compound, space group, case, theory, result, expt.
monoclinic lutetium tantalum niobium oxide Lu2TaNbO8, P2, -, TASK, calculated smallest direct gap 4.620 eV, -
tetragonal calcium scandium oxide Ca3Sc2O6, I4/mmm, -, DD-r²SCANH, calculated smallest direct gap 5.551 eV, -
ScCsMo2O8, P-3m1, -, SCAN, calculated smallest direct gap 4.200 eV, -
TiSnPtS6, P3m1, -, DFT-HSE06, calculated smallest direct gap 1.257 eV, -
monoclinic ruthenium oxide RuO4, C2/c, +1% (001) biaxial strain, GW (G0W0 from PBEsol), calculated smallest direct gap 4.889 eV, -
orthorhombic ordered Os2Si1.5Ge1.5, C222, -, DFT-HSE06, calculated smallest direct gap 1.383 eV, -
orthorhombic calcium scandium oxide CaSc2O4, Pnma, -, DFT (LDA), calculated smallest direct gap 3.324 eV, -
tetragonal ClFNa, I4/mmm, "biaxially strained by +1.6% in the (110) plane, cell otherwise fixed", DFT-HSE06, "calculated smallest direct gap 3.827 eV; energy relative to the unstrained cell 0.784 meV/atom; mean in-plane stress, positive in tension 0.765 GPa", -
triclinic C20H16Br2, P-1, -, DD-r²SCANH, calculated smallest direct gap 5.723 eV, -
Pb3In2O6, I4/mmm, -, DFT-HSE06, calculated smallest direct gap 2.235 eV; median energy of the optical transitions 6.432 eV, -
monoclinic barium lanthanum niobium oxide Ba2LaNbO6, C2/m, -1.5% axial strain in the [010] direction, B1WC, calculated smallest direct gap 4.627 eV, -
rhombohedral sodium indium chloride Na3InCl6, R3, P = 2 GPa, DFT-r2SCAN, calculated smallest direct gap 4.504 eV, -
triclinic Cl6OSTi, P-1, P = 3 GPa, rev-vdW-DF2, calculated smallest direct gap 2.230 eV, -
tetragonal O2Si, I41/amd, -, DFT-HSE06, calculated smallest direct gap 9.257 eV; energy relative to the Pa-3 structure -343.2 meV/atom, "O2Si (P42/mnm): optical gap 8.75 eV (single crystal, 290 K, optical absorption threshold)"
β-Li3O4Ta, C2/c, "uniaxial [100] strain of -3%, laterally clamped", DFT-HSE06, "calculated smallest direct gap 6.291 eV; energy relative to the unstrained cell 4.520 meV/atom; uniaxial stress, positive in tension -4.752 GPa", unstrained Li3O4Ta (C2/c): smallest direct gap 4.85 eV (diffuse reflectance)
zircon (O4SiZr), -, -1% (110) biaxial strain, DFT-HSE06, "calculated smallest direct gap 6.804 eV; energy relative to the unstrained cell 2.487 meV/atom; mean in-plane stress, positive in tension -3.466 GPa", -